compound  space group  case  experiment  functional  remark  result
Sc3GaC  Pm-3m  -  -  fully quasi-harmonic phonons in HSE06 (with r2SCAN's k-mesh correction)  -  average linear thermal expansion coefficient at 300 K (HSE06, full QHA) 7.9 ×10⁻⁶ K⁻¹
zinc indium selenide  I-4  -  -  r2SCAN's bands fitted to HSE06's (with spin-orbit coupling)  -  HSE06+SOC band gap of the bands used 1.82 eV
Ta2S  P4/nmm  -  -  Eliashberg theory (on r2SCAN's linear response, with PBEsol's spin-orbit correction)  -  Sommerfeld constant from r2SCAN with any spin-orbit coupling correction included 5.81 mJ/(mol K²); anisotropic Eliashberg Tc with the r2SCAN functional (incl. SOC correction, if any) 4.0 K; dimensionless e-ph coupling constant 0.76; Tc (isotropic Migdal–Eliashberg) 4.1 K; relative spread of the superconducting gap over the Fermi surface (r2SCAN, with any SOC correction) 53 %; clean-limit London penetration depth (r2SCAN, with any spin-orbit correction) 92 nm
Sc5Au3  P63/mcm  -  -  Meep, on r2SCAN+rVV10  -  extinction ratio of the wire-grid polariser at a wavelength of 365 nm 22.6 dB; TM transmittance of the wire-grid polarizer at 365 nm 65 %
LaAuCd  P-62m  -  -  PBEsol  -  shear modulus 24 GPa; Young's modulus 65 GPa
MgPt2 (100) surface  Fd-3m  -  -  r2SCAN  -  specific surface energy 1.3 J/m²
dimanganese arsenide  P4/nmm  -  -  r2SCAN+DMFT at 600 K with a fixed double counting  -  change in resistivity ρ on lowering the assumed scattering rate from Γ to Γ/10 1 %; S²σ (paramagnetic, DMFT, T = 600 K) 0.2 μW/(cm K²); paramagnetic DMFT electronic thermal conductivity at 600 K 5.4 W/mK
DyNiAl  P-62m  -  -  r2SCAN  -  ΔEf -0.6 eV atom⁻¹
scandium digermanide (101) surface  Cmcm  -  -  LDA  -  specific surface energy 1.4 J/m²
Ca2Mg2CuP3  P63/mmc  -  -  r2SCAN+rVV10  -  maximum M2 (longitudinal acoustic mode) 3.45 10⁻¹⁵ s³/kg; Brillouin figure (n⁷p²/ρv)_max 207 10⁻⁹ m² s/kg; pressure coefficient of the mean refractive index 2.31 10⁻³ per GPa; maximum stress-optic coefficient 14.86 per TPa
In3Te2  R-3m  -  -  r2SCAN  -  crystal density 6.43 g/cm³; energy above the convex hull of competing phases 35 meV atom⁻¹; density of states at the Fermi energy 0.33 per eV per atom
Sr3Zn2P4  C2/m  -  -  r2SCAN+rVV10  -  Λ50 at 300 K (phonon BTE, r2SCAN) 33.2 nm; four-phonon contribution to the total scattering rate of heat-carrying phonons at 300 K (BTE, r2SCAN) 5.2 %
Sm-type elemental terbium  -  -  -  Meep, on r2SCAN  -  extinction ratio of the wire-grid polariser at a wavelength of 193 nm 4.6 dB; TM transmittance of the wire-grid polarizer at 193 nm 19 %
CaAsP2  P-1  -  -  r2SCAN  without scattering by electrons  BTE-calculated LTC along the a axis at 300 K using r2SCAN 5.01 W/mK; b-axis lattice thermal conductivity at 300 K from the Boltzmann transport equation with r2SCAN 3.09 W/mK; phonon thermal conductivity along the c axis at 300 K from r2SCAN Boltzmann transport calculations 4.60 W/mK; r2SCAN-BTE orientationally averaged lattice thermal conductivity at 300 K in the isotopically pure limit 4.16 W/mK; max. principal κL (300 K, BTE, r2SCAN) 5.14 W/mK
TlAgCd2Se4  Cm  -  -  r2SCAN+rVV10  -  crystal density 6.20 g/cm³; energy above the convex hull of competing phases 32 meV atom⁻¹; E_coh per atom 2.81 eV atom⁻¹
Ru3Ge7  Im-3m  -  -  r2SCAN, for the best-conducting or the mean polarisation  above a zero of ε1 at 1.63 eV that is too damped to count  energy of the first plasmon for the polarisation of highest conductivity or averaged over polarisations 19.65 eV
MgTa2O6  P42/mnm  -  -  r2SCAN  -  theoretical Kane energy EP of the lowest direct interband transition 0.00 eV
Ag2CdGeS4  I-4  bands: hse06, direction: fastest, kelvin: 300, field: 100, length: 50  -  ensemble Monte Carlo (on r2SCAN's valleys corrected by HSE06)  -  electron ⟨v⟩ over the first 50 nm travelled at F = 100 kV/cm 2.48 10⁷ cm/s; MC-simulated electron mobility μn along the applied field 580 cm² V⁻¹ s⁻¹
lukkulaisvaaraite (Ag2Pd14Te9)  -  -  volume = 18.98 Å³/atom (diffraction)  r2SCAN  -  V/N 20 Å^3/atom
hexagonal zinc telluride  P63mc  -  -  r2SCAN+rVV10  -  maximum electromechanical coupling coefficient k_t² 0.1 %; maximum longitudinal piezoelectric coefficient d33 1.04 pC/N; maximum longitudinal piezoelectric constant e33 0.10 C/m²; maximum effective transverse piezoelectric coefficient e31,f 0.02 C/m²; maximum piezoelectric voltage constant g33 11.4 mV m/N; (e31,f²/ε)_max 0.0 GPa
PbCd6O8  Fm-3m  -  -  r2SCAN  -  ΔEf -1.2 eV atom⁻¹
Mg4AgZn  I422  -  -  r2SCAN  -  crystal density 3.76 g/cm³; energy above the convex hull of competing phases 22 meV atom⁻¹; E_coh per atom 1.97 eV atom⁻¹; density of states at the Fermi energy 0.31 per eV per atom
Ga4As2O9  Pbam  -  -  HSE06  -  theoretical minimum direct band gap 4.90 eV; theoretical Eg^SOC 4.89 eV
TiV2C3  P-3m1  spin-orbit: if heavy  -  r2SCAN  -  ρph(300 K) along the best-conducting direction (r2SCAN, SOC-corrected where applicable) 47.52 micro-ohm cm; ρ_max/ρ_min over directions (r2SCAN, SOC-corrected where applicable) 1.10; electrical resistivity due to phonon scattering at 77 K in the Ziman approximation, using r2SCAN with any correction for spin-orbit interaction 4.21 micro-ohm cm; phonon-limited TCR at 300 K (r2SCAN, including any SOC correction) 0.431 % per K; Drude relaxation time at 300 K (r2SCAN, with any spin-orbit correction) 5.5 fs; bare plasma frequency from the r2SCAN functional, after any correction for spin-orbit effects 4.25 eV
Cu2Sb-type manganese aluminum germanide  -  -  -  r2SCAN+DMFT at 600 K with a fixed double counting, paramagnetic, from the conductivity under 0.5 eV  -  ħω_p (DMFT, σ(ω) integrated from 0 to 0.5 eV) 2.74 eV
magnesium zirconium trioxide  R-3  wavelength: 193  -  HSE06 with independent particles  -  ε∞ (HSE06-IPA) 3.60; constringence from HSE06 hybrid-functional bands 45.6
InGaSeS  P-3m1  -  -  r2SCAN+rVV10  -  ΔEf -0.7 eV atom⁻¹
V6Mo5Ir  Immm  (112) surface  -  r2SCAN  -  specific surface energy 3.3 J/m²
Gd3InO6  R-3  -  -  r2SCAN  -  Λ50 at 300 K (phonon BTE, r2SCAN) 116.4 nm; four-phonon contribution to the total scattering rate of heat-carrying phonons at 300 K (BTE, r2SCAN) 2.8 %; r2SCAN isotope effect P = (κ_pure − κ_nat)/κ_nat on the lattice thermal conductivity at 300 K 0.6 %
La6Rh3Pd  R3  -  -  r2SCAN  -  crystal density 7.70 g/cm³; energy above the convex hull of competing phases 21 meV atom⁻¹; E_coh per atom 5.09 eV atom⁻¹; density of states at the Fermi energy 0.81 per eV per atom
CaAuIn2 (041) surface  Cmcm  -  -  r2SCAN+rVV10  -  specific surface energy 1.0 J/m²
BiRuTe  P21/c  -  -  phonons at Γ and the response to a field (r2SCAN)  -  static permittivity entered in the AMSET transport calculation 37.3; effective PO phonon energy ħω_PO 25 meV